r²SCAN+rVV10 predicts that K5Sb4 (No. 12) has a formation energy per atom of -0.57 eV/atom.
r²SCAN+rVV10 predicts that Cs2GeI4 (I4/mmm) has a net magnetic moment μ of 0.00 μB per atom.
r²SCAN+rVV10 with independent particles and HSE06's gap gives LiScIn2Br6 (No. 225) a high-frequency dielectric constant ε∞ in the independent-particle approximation of 4.48, an Abbe value of 16.1, a difference in optical absorption threshold between polarizations of 0.00 eV and an α(589 nm) of 0.00 per μm.
r2SCAN predicts that LiAu2Al2 (P-3m1) has a net magnetic moment μ of 0.00 μB per atom.
r2SCAN predicts that Li3S2 (P21/c) has a formation energy per atom of -1.27 eV/atom.
r2SCAN gives Sn2GeS4 (No. 9) a CBM effective mass of 1.68 m0.
r2SCAN gives AcBi2O4Br (No. 123) a net magnetic moment μ of 0.00 μB per atom.
r2SCAN gives NaCrTe2 (No. 164) a formation energy per atom of -0.77 eV/atom.
r²SCAN+rVV10 gives Cs4Sn7Sb12 (P-43n) a net magnetic moment μ of 0.00 μB per atom.
r2SCAN predicts that HfCu (Pm-3m) has a net magnetic moment μ of 0.36 μB per atom.
Measurements on AgScP2S6 (P-31c) find a volume of 21.28 Å³/atom (diffraction). r²SCAN+rVV10 predicts that AgScP2S6 (No. 163) has a cell volume per atom of 21.2 Å^3/atom.
r²SCAN, for the best-conducting or the mean polarisation gives Li2MgGe3 (P2/m) an energy ħω_pl of the lowest plasma resonance (highest-conductivity or mean polarisation) of 15.26 eV.
phonons alone in r²SCAN, at 300 K predicts that Ti2GeN (No. 194) has an electron mean free path λ at 300 K (r2SCAN) of 5.6 nm.
r2SCAN predicts that CaMg6ZrB4 (No. 156) has an integrated solar absorptance A_sol of an optically flat surface of 22 %, a localized surface plasmon resonance quality factor −ε1/ε2 at 800 nm of 1.36, a reflectivity R(λ = 800 nm) of 82 %, a luminous transmittance in daylight (10 nm film) of 28 % and a reflectivity difference ΔR between polarisations at λ = 800 nm of 8 points.
PBEsol predicts that K2NbSbO6 (No. 225) has a formation energy per atom of -2.12 eV/atom.
r²SCAN+rVV10 predicts that CaLaOs4B4 (No. 123) has a cell volume per atom of 16.0 Å^3/atom.